Crystal & Space group & System & lab value & Functional & Remark & ω_max(Γ) [1/cm] \\
\hline
CrB-type YSi & Cmcm & +3% biaxial strain in the (100) plane & - & HSE & without LO-TO splitting & 305 \\
orthorhombic Ag₂S₃Si & Cmc2₁ & - & - & GGA-PBEsol & without LO-TO splitting & 557 \\
rhombohedral Al₂In₃P₃Sb₂ & R3m & in the unit cell of In₃Al₂As₃Sb₂ & - & PET-OMat-S (machine-learned potential) & without LO-TO splitting & 378 \\
MgYScPt2 & I-4m2 & - & - & r²SCAN & without LO-TO splitting & 345 \\
tetragonal AgGa₂Ge & P4/mmm & - & - & PET-OMAD-S (machine-learned potential) & without LO-TO splitting & 150 \\
scheelite-type barium tungsten oxide & I4₁/a & strained +1.2% in shear between [110] and [001] & unstrained BaWO4 (scheelite, I41/a): highest zone-centre phonon = 926 cm⁻¹ (single crystal, 300 K, Raman scattering) & GGA-PBEsol & without LO-TO splitting & 919 \\
trigonal CaMn₂P₂ & P3̄m1 & [0001] axis strained uniaxially by +1.5% & - & SevenNet-l3i5 (machine-learned potential) & without LO-TO splitting & 355 \\
BiMoN3 & Cmcm & -1% biaxial strain in the (001) plane & - & GGA-PBEsol & without LO-TO splitting & 866 \\
orthorhombic NSn₄ & Cmmm & - & - & GGA-PBEsol & without LO-TO splitting & 230 \\
orthorhombic K₂PbSb₂ & Ibam & - & - & GGA-PBEsol & without LO-TO splitting & 152 \\
L12 CrNi₃ & Pm3̄m & [001] axis strained uniaxially by +2% & - & HSE & doubtful; without LO-TO splitting & 298 \\
TiRu2NiAl2 & Cmmm & on the lattice of TiRu2RhAl2 & - & r²SCAN & without LO-TO splitting & 336 \\
cubic AlIrRhZn & F4̄3m & -2.4% (110) biaxial strain & - & r²SCAN & without LO-TO splitting & 359 \\
cubic K₂O₆SnW & Fm3̄m & - & - & r²SCAN & without LO-TO splitting & 907 \\
HfO2 & P42/nmc & at 7.5 GPa & HfO2 (P21/c) at ambient pressure: highest zone-centre phonon = 773 cm⁻¹ (Raman scattering) & r²SCAN & without LO-TO splitting & 707 \\
monoclinic AuLiP₂ & Cm & - & - & MACE-MPA-0 (machine-learned potential) & without LO-TO splitting & 412 \\
tetragonal Bi₂Cu₂O₂SSe & P4mm & [001] axis strained uniaxially by -1.2% & - & r2SCAN+D3(BJ) & without LO-TO splitting & 436 \\
Rh7Co & Fm-3m & - & - & r²SCAN & not the ground state; without LO-TO splitting & 252 \\
tetragonal In₂Rh & I4/mcm & - & - & PET-MAD-S 1.6 (machine-learned potential) & doubtful; without LO-TO splitting & 202 \\
rhombohedral AlAs₄BGa₂ & R3m & - & - & PET-OMAD-S (machine-learned potential) & without LO-TO splitting & 621 \\
tetragonal AuNiSn & I4/mmm & ε = +1.5% along [100], all other strain components zero & - & GGA-PBEsol & without LO-TO splitting & 199 \\
tetragonal B₂C₂Sr & I4/mcm & - & - & GGA-PBEsol & without LO-TO splitting & 1261 \\
monoclinic PdPtTl & C2/m & - & - & r²SCAN & without LO-TO splitting & 161 \\
orthorhombic AuGa & Pnma & - & - & SevenNet-0 (machine-learned potential) & doubtful: it relaxed to a cell whose proportions differ from the given one's by over 8%; without LO-TO splitting & 146 \\
trigonal Hf₆N₂O & P3̄1m & P = 5 GPa & - & GGA-PBEsol & without LO-TO splitting & 554 \\
tetragonal Al₄Ba₂Ga₃InSr₂ & I4mm & strained +1.5% in shear between [110] and [001] & - & MACE-MPA-0 (machine-learned potential) & without LO-TO splitting & 225 \\
cubic dicopper oxide & Fm3̄m & - & Cu2O (cuprite, Pn-3m): highest zone-centre phonon = 605 cm⁻¹ (single crystal, infrared reflectance with Kramers-Kronig transformation) & rigid-ion Morse (force field) & without LO-TO splitting & 617 \\
tetragonal CLaRu₂Zn₂ & P4/mmm & - & - & HSE & without LO-TO splitting & 451 \\
BeCuAgGeTe4 & I-4 & - & - & MACE-MPA-0 (machine-learned potential) & without LO-TO splitting & 436 \\
tetragonal KNa₂O₄V & I4̄2m & P = 5 GPa & - & LDA+U & without LO-TO splitting & 850 \\
hexagonal Hf₃Te₈W & P6̄m2 & - & - & r2SCAN+rVV10 & without LO-TO splitting & 205 \\
orthorhombic Al₂NiRu & Cmmm & - & - & GGA-PBEsol & without LO-TO splitting & 445 \\